First-principles data

Crystal; Symmetry; System; Theory; Remark; Volume [Å³/atom]; measured
La2Ru6InSi3; Pmm2; uniaxial strain ε = +3% along [001]; MACE-MPA-0 (machine-learned potential); doubtful: it relaxed to a cell whose proportions differ from the given one's by over 8%; 18.4; -
Ta4Co7Ge6; Im-3m; -; r²SCAN; doubtful; 13.4; -
Li2SbNbO6; P4/mmm; -; GGA-PBE; -; 12.2; -
antifluorite dicalcium silicide; -; -; BLYP+D3(BJ); -; 28.8; -
Mg3Ag13; P4mm; -3% biaxial strain in the (001) plane; EAM (force field); -; 17.7; -
fluorite-type PtIn2; -; -; r²SCAN; -; 22.0; volume = 21.37 Å³/atom (diffraction)
HfTiNb2N4; Pmm2; (001) biaxial strain, ε = +1.5%; PET-MAD-S 1.6 (machine-learned potential); -; 10.9; -
HfSiN2O; Cc; -; MACE-MPA-0 (machine-learned potential); -; 15.2; -
Cd3SO6; P2_1/m; -; LDA; -; 12.5; -
BaSrMn2O6; P-6m2; AFM, alternating (0001) planes; GGA-PBE; -; 13.5; -
In2Al2N3As; Cm; -1.2% uniaxial strain along [010]; LDA; -; 14.9; -
AgNi2Al3; P2/m; -; LDA; -; 12.8; -
defect chalcopyrite zinc selenogallate; I-4; (001) biaxial strain, ε = +2%; r²SCAN; -; 24.6; -
MgZnO2; Cm; Cm order with 50% unlike pairs; SevenNet-0 (machine-learned potential); -; 12.3; -
Cd2HgSe3; Imm2; -; WC; -; 28.1; -
scandium mononitride (ScN); P6_3/mmc; initial structure: P-3m1; GGA-PBE; -; 11.6; ScN (Fm-3m): volume = 10.94 Å³/atom (diffraction)